Simulation summary

Q: What does MACE-MPA-0 (machine-learned potential) give for Ca3Hg2Ga (P4/mmm)?
A: The minimum optical phonon frequency ω_min at the Γ point (imaginary modes negative) is 40.72 cm⁻¹.

Task: estimate the HSE06 result for ordered CdSe0.5Te0.5 (I-42d).
Answer: volume 32 Å3/atom

Q: What does r2SCAN give for CuNiTe (F-43m)?
A: The volume is 16 Å3/atom.

Task: estimate the HSE06 result for GaAl4P2As3 (R3m).
Answer: calculated lowest direct bandgap 2.402 eV and hole conductivity effective mass (directional harmonic mean) 0.265 m₀

Q: What does r2SCAN give for ordered Ta0.75Nb0.25 (Cmcm)?
A: The unit cell dimension a is 6.625 Å, the unit-cell parameter b is 9.330 Å, the c-axis length is 4.672 Å, the D_calc is 14.62 g/cm3 and the average nearest-neighbour interatomic distance is 2.845 Å.

Q: What does HSE06 give for La5Te (P4/mmm)?
A: The calculated band-gap energy is 0.0 eV.

Task: estimate the r2SCAN result for Al2BAs3 (P3m1) (at 1.5 GPa).
Answer: volume 20 Å3/atom

Q: What does r2SCAN give for Cd2BaO3 (Immm)?
A: The volume is 16 Å3/atom.

Task: estimate the HSE06+D3(BJ) result for PtSnS2TeSe (C2/m).
Answer: calculated band-gap energy 1.0 eV

Task: estimate the PBEsol result for Ga2Al2AsBi3 (P3m1).
Answer: bulk elastic modulus 46 GPa

Task: estimate the SevenNet-l3i5 (machine-learned potential) result for CuNb2C MAX phase.
Answer: volume 14 Å3/atom

Measurements on MgO (rocksalt, Fm-3m) find a highest zone-centre phonon of 396 cm⁻¹ (single crystal, 300 K, infrared spectroscopic ellipsometry).
Q: What does r2SCAN give for sodalite-type MgO (remark: without LO-TO splitting)?
A: The maximum zone-center phonon frequency (no LO-TO splitting) is 708 cm⁻¹.